Calculated properties

crystal  symmetry  system  functional  result  lab value
N6 Ta5  P63/mcm  -  r2SCAN  fraction of the positive contribution to thermal expansion canceled by modes with negative Grüneisen parameters at 300 K (r2SCAN) 0.00 %; r2SCAN full-QHA average linear CTE at 300 K 5.8 ×10⁻⁶ K⁻¹  -
Ge7 Mg6 Ni16  Fm-3m  -  r2SCAN  ρ(300 K) for 8 nm × 8 nm wire (r2SCAN, SOC-corrected where applicable) 86.2 uOhm cm; Drude relaxation time at 300 K (r2SCAN, with any spin-orbit correction) 13.2 fs; phonon contribution to the resistivity at 77 K from Ziman's formula with the r2SCAN functional and any spin-orbit coupling (SOC) correction 8.93 uOhm cm; unscreened plasma frequency (r2SCAN, spin-orbit corrected where applicable) 2.42 eV; phonon-limited TCR at 300 K 0.368 % per K; resistivity anisotropy ρ_max/ρ_min (r2SCAN, with any spin-orbit correction) 1.00  -
V2RuN  P63/mmc  -  anisotropic Eliashberg theory in PBEsol  superconducting critical temperature T_c (anisotropic Migdal–Eliashberg) 1.1 K  -
B1 Cu3 Se4  I-42m  -  r2SCAN, with independent particles  extinction coefficient κ of the film at a wavelength of 193 nm 1.45; film n at 193 nm 2.15  -
O8 Ti1 Zr3  I-42m  -  r2SCAN  magnetic moment 0.0 μB/atom  -
Se1 V1  P63/mmc  -  r2SCAN, quasi-harmonic to first order  α_V/3 at 300 K (r2SCAN) 11.0 ×10⁻⁶ K⁻¹; linear thermal expansivity α averaged from 300 K to 1000 K using the r2SCAN meta-GGA 11.6 ×10⁻⁶ K⁻¹; r2SCAN-calculated mean Grüneisen constant at 300 K 1.30; r2SCAN thermal pressure coefficient at 300 K 2.72 MPa/K  -
Zn4SeS3  R3m  -  derived from AMSET without the carriers' screening of phonons (r2SCAN's bands fitted to HSE06's, with spin-orbit coupling), and from the phonons' Boltzmann equation (r2SCAN+rVV10)  p-type zT_max at 600 K with κ_lat extrapolated from 300 K 0.023  -
Li2B3O4F3  P212121  -  r2SCAN+rVV10  ΔE_f -2.9 eV per atom  -
P1 Sn1  I4mm  -  r2SCAN  shear elastic modulus 43 GPa; Young's modulus (Y) 105 GPa  -
BaSrTi2O6  P4/mmm  wavelength: 589  HSE06 with independent particles, at long wavelengths  static refractive index (HSE06, independent-particle approximation) 2.20; long-wavelength birefringence in the independent-particle approximation with HSE06 bands 0.002  Ba0.5Sr0.5TiO3 (alloy, Pm-3m): refractive index = 2.45 (film, at 470 nm, 298 K)
Be1 Cd1 Te2  I-42d  -  AMSET without the carriers' screening of phonons (r2SCAN's bands fitted to HSE06's, with spin-orbit coupling)  AMSET thermopower at n = 10¹⁹ cm⁻³ and T = 900 K -434 μV K⁻¹; intrinsic electron–polar-phonon scattering rate at 900 K 163.2 per ps; Fröhlich scattering fraction for electrons in the impurity-free crystal at 900 K 87 %; electrical conductivity σ calculated with AMSET for 10¹⁹ cm⁻³ electron doping at 900 K 32 S/cm  -
Ba1 O8 P2 Zn2  P21/c  -  r2SCAN  magnetic moment 0.0 μB/atom  -
SrRhAl4  Pmma  -  r2SCAN+rVV10  atomic volume 20 Å3/atom  -
Ge2 Rh1 Sr1  Cmcm  -  r2SCAN  ΔE_f -0.7 eV per atom  -
Y4ZnS2  Cmcm  -  r2SCAN  bulk modulus B_0 75 GPa  -
Ag2TeS3  Cc  -  AMSET without the carriers' screening of phonons (r2SCAN's bands fitted to HSE06's, with spin-orbit coupling)  Fröhlich scattering fraction for electrons in the impurity-free crystal at 600 K 85 %; AMSET n-type PF_best/PF_worst at 600 K and the optimal doping for the best axis 2.1; AMSET power factor at 600 K and optimal electron doping along the most favourable axis 12.0 μW/(cm K²); electrical conductivity σ calculated with AMSET for 10¹⁹ cm⁻³ electron doping at 600 K 15 S/cm; μ_n from AMSET at 600 K and 10¹⁹ electrons/cm³ 9 cm² V⁻¹ s⁻¹  -
τ-MnAl  P4/mmm  -  Meep, on r2SCAN  extinction ratio of the wire grid at 365 nm 33.1 dB; wire grid polarizer transmission (365 nm) 65 %  -
Ca2 Hg1 S4 Zn1  I-42m  -  HSE06  theoretical minimum vertical gap between the valence and conduction bands 2.67 eV; crystal density 3.69 g cm⁻³; decomposition energy ΔE_d (compound minus competing phases) 187 meV per atom  -
Ba5Te3I3  C2/m  -  r2SCAN  ΔE_f -2.0 eV per atom  -
Ga3 Se4  Fd-3m  -  r2SCAN  atomic volume 23 Å3/atom  -
MgCoO2  P4/mmm  -  r2SCAN+U  bulk modulus B_0 180 GPa  -
Ge1 O4 Sn1  Cmmm  -  r2SCAN with independent particles and HSE06's gap, at long wavelengths  zero-frequency birefringence at the independent-particle level 0.077; n(0) (IPA) 1.94  -
cotunnite-type CaF2  -  -  Boltzmann equation in r2SCAN  ratio of coherence conductivity κ_c to total lattice thermal conductivity κ_L at 300 K (BTE with the r2SCAN functional) 23.36 %; ratio of the largest to the smallest principal lattice thermal conductivity at 300 K calculated with r2SCAN 1.07; lattice thermal conductivity along the least conductive direction at 300 K (r2SCAN) 2.72 W/m·K; mode-averaged phonon linewidth normalized by frequency at 300 K with the r2SCAN meta-GGA 4.6 %; r2SCAN BTE lattice thermal conductivity at 300 K, averaged over x, y and z 2.83 W/m·K  CaF2 (Fm-3m): thermal conductivity = 10 W/(m K) (295 K)
chalcopyrite CuAlSe2  I-42d  -  r2SCAN's bands fitted to HSE06's (with spin-orbit coupling)  HSE06+SOC band gap of the bands used 2.24 eV  -